Cs3NiF7 (P4/mbm): calculated and measured properties

Volume. Calculations give 19.31 Å³/atom with r2SCAN+U. In the lab it is 19.42 Å³/atom (diffraction).